First-principles data

- Ta3O4N [C2/m, #12]: r2SCAN ρ 10.60 g/cm3, formation energy with respect to competing phases 223 meV/atom, cohesive energy of the solid 7.30 eV atom⁻¹
- FeGa2Sn [I-4, #82]: r2SCAN (remark: the magnetic order is undecided) magnetic moment 0.61 μB/atom
- Cu2MgSnS4 [Pmn21]: HSE06 calculated minimum direct band gap 1.56 eV [expt.: Cu2MgSnS4 (I-42m): band gap 1.6 eV]
- NaCu2TiTe3 [R3m]: r2SCAN ρ 5.80 g/cm3, formation energy with respect to competing phases 124 meV/atom, cohesive energy of the solid 3.42 eV atom⁻¹, total DOS at the Fermi energy 0.21 per eV per atom
- bismuth oxide [P64, #172]: DD-RSH-CAM with spin-orbit coupling calculated band gap E_g 5.19 eV [expt.: Bi2O3 (phase not stated): band gap 2.8 eV (n-type electrode)]
- TiCr2GaC2 [P63/mmc, #194]: r2SCAN magnetic moment 0.00 μB/atom
- RuIrO3 [P21/m, #11]: r2SCAN ΔE_f -0.66 eV atom⁻¹
- YAg3PdO4 [P1, #1]: r2SCAN cell volume per atom 15.7 Å³/atom
- Be4SiN4 [P-43m], (211) surface: r2SCAN surface formation energy 2.55 J/m²
- SrV3In5 [P4/nmm]: r2SCAN calculated band gap E_g 0.00 eV
- BaAg4O3 [P-1]: r2SCAN ρ 7.48 g/cm3, formation energy with respect to competing phases 29 meV/atom, cohesive energy of the solid 3.60 eV atom⁻¹, total DOS at the Fermi energy 0.13 per eV per atom
- Sr2DyOsO6 [C2/m, #12], (1 1 -1) surface: r2SCAN (remark: 4f levels left out) ionisation energy 2.91 eV
- Pb4Fe3ScO4(BO3)4 [P21/c, #14]: r²SCAN+U+rVV10 ρ 6.29 g/cm3, formation energy with respect to competing phases 4 meV/atom
- Sr2Zr7O16 [R-3]: the RPA on the volume (on r²SCAN's orbitals) V_RPA 12.66 Å³/atom
- HgGe2Bi2 [P-1, #2]: r²SCAN+rVV10 ρ 8.68 g/cm3, formation energy with respect to competing phases 40 meV/atom, cohesive energy of the solid 2.75 eV atom⁻¹, total DOS at the Fermi energy 0.06 per eV per atom
- ScSbS3 [P21/m, #11]: r²SCAN+rVV10 cell volume per atom 25.4 Å³/atom
- Y4Rh7Ge6 [Cmmm, #65]: r2SCAN bulk modulus K 141 GPa
- ZnSn3Sb2 [Pmma, #51]: r²SCAN+rVV10 magnetic moment 0.00 μB/atom
- In2Al3N5 [P21, #4]: r2SCAN ρ 5.17 g/cm3, formation energy with respect to competing phases 18 meV/atom, cohesive energy of the solid 4.95 eV atom⁻¹
- FeAlTiTe4 [P3m1]: r2SCAN ρ 5.07 g/cm3, formation energy with respect to competing phases 133 meV/atom, cohesive energy of the solid 3.59 eV atom⁻¹, total DOS at the Fermi energy 0.36 per eV per atom
- W3RhP2 [P-62m]: r²SCAN+rVV10 cell volume per atom 13.9 Å³/atom
- Sn2SiO6 [Pnma, #62]: r²SCAN+rVV10 calculated minimum direct band gap 2.34 eV
- MnCo3Ni4B4 [P-3m1]: r2SCAN shear modulus 81 GPa, tensile modulus 216 GPa
- Mg5Te4S [I-4m2, #119]: HSE06 calculated band gap E_g 3.06 eV
- titanium dioxide [C2, #5]: r2SCAN cell volume per atom 14.2 Å³/atom [expt.: TiO2 (P42/mnm): volume 10.41 Å³/atom (diffraction)]
- GaHfO2(BO3) [Cc, #9]: r2SCAN ρ 6.59 g/cm3, cohesive energy of the solid 6.54 eV atom⁻¹
- Ag4NiTe4 [P21/m, #11]: r²SCAN+rVV10 magnetic moment 0.00 μB/atom
- Ga4O5 [C2/m, #12]: PET-MAD, harmonic, on a structure that the potential relaxed and DFT didn't minimum optical mode frequency at Γ from a machine-learning force field (MLFF, imaginary modes negative) 84 cm^-1, ML-potential frequency of the top Gamma-point phonon excluding the LO shift 781 cm^-1, minimum phonon frequency over cell-doubling q-points with a machine-learned interatomic potential (negative values denote imaginary frequencies) 54 cm^-1, largest imaginary phonon frequency from a machine-learning potential (given as negative, 0 if none) 0 cm^-1, highest phonon wavenumber calculated with a machine-learning force field 782 cm^-1, ⟨ω_ph⟩ (ML potential) 364 cm^-1
- K14(TeSe2)(PO4)4 [P1], (10-1) surface: r2SCAN (remark: perhaps lowered by a distortion) surface formation energy 0.32 J/m²
- VWFe6 [P-6m2, #187]: r2SCAN ΔE_f 0.20 eV atom⁻¹
- Nb3InBi [P-6m2, #187]: r²SCAN+rVV10 magnetic moment 0.16 μB/atom
- Ni9Sn [P-3m1, #164]: r2SCAN ρ 9.43 g/cm3, formation energy with respect to competing phases 54 meV/atom, cohesive energy of the solid 4.51 eV atom⁻¹, total DOS at the Fermi energy 1.04 per eV per atom